LaMnNi2 in Cmcm | r2SCAN | atomic volume: 18.1 A^3/atom
C14H6N6Se in P21 | r2SCAN+D4 | atomic volume: 10.7 A^3/atom
CaScCF in R-3m | r2SCAN | atomic volume: 17.2 A^3/atom
Y2ScH6 in Immm | r2SCAN | atomic volume: 10.8 A^3/atom
Pt2GaSe5F in Pnma | r2SCAN+rVV10 | atomic volume: 20.5 A^3/atom
Zn2OS in P21 | r2SCAN+rVV10 | atomic volume: 15.4 A^3/atom
BiTa2S7 in C2/m | r2SCAN+rVV10 | atomic volume: 20.3 A^3/atom
Hg2CdF6 in Cmce | r2SCAN | atomic volume: 13.6 A^3/atom
Sr5CoP4 in Pnma | r2SCAN | atomic volume: 26.6 A^3/atom
ε-TiO | r2SCAN+U | atomic volume: 10.5 A^3/atom [lab value: TiO (Fm-3m): volume 9.89 Å³/atom (diffraction)]
Lu6Mo2CrFe9 in P-3m1 | r2SCAN | atomic volume: 16.5 A^3/atom
Fe3S4 in Aem2 | r2SCAN+rVV10 | atomic volume: 16.2 A^3/atom [lab value: Fe3S4 (R-3m): volume 17.13 Å³/atom (diffraction)]